First-principles data

| Crystal | Space group | Case | measured | Theory | Remark | Result |
|---|---|---|---|---|---|---|
| cubic PbGe3Se4 | Pm-3m | start: HSE06 | - | G₀W₀@HSE06 with spin-orbit coupling | - | margin of the class by G0W0 0.05 eV; inversion energy by G0W0 (negative if inverted) -0.66 eV; lasting inversion energy by G0W0 -0.05 eV |
| ζ-vanadium pentoxide | C2/m | - | V2O5 (Pmmn): smallest direct gap 2.3 eV (powder, diffuse reflectance) | DFT-HSE06 | - | computed least direct gap 3.24 eV |
| orthorhombic Mn7SiO16 | Cmmm | (3 1 0) surface plane | - | r²SCAN+U | may be polar | surface energy 1.5 J/m2 |
| tetragonal Al9P | P4/m | - | - | DFT-r2SCAN | - | density 2.89 g/cm³; energy above competing phases 212 meV/atom; cohesive energy 3.51 eV/atom; states at Fermi level 0.33 per eV per atom |
| Ba4As2Te | I-42d | light: 638, lifetime: 1, gap: G0W0, bands: semilocal | - | AMSET (on r²SCAN's bands) | - | mobility of electrons in the cell 21.7 cm²/(V s); mobility of holes in the cell 22.8 cm²/(V s) |
| CuCoIn2Se5 | P1 | - | - | r²SCAN+rVV10 | - | energy above competing phases 72 meV/atom; cohesive energy 3.56 eV/atom; states at Fermi level 0.23 per eV per atom |
| orthorhombic In2RuO6 | Pbcn | - | - | DFT-r2SCAN | - | density 6.56 g/cm³; energy above competing phases 70 meV/atom; cohesive energy 4.49 eV/atom; states at Fermi level 0.10 per eV per atom |
| trigonal Fe2Co | P-3m1 | - | Fe2Co (phase not stated): saturation magnetisation 2.43 T (298 K, saturation induction, approximate composition) | DFT-r2SCAN | - | largest atomic moment 2.95 μB; magnetisation 2.45 T; size of the spin polarisation at Fermi level 32 %; lead of parallel spins over the best other order 267 meV per magnetic atom |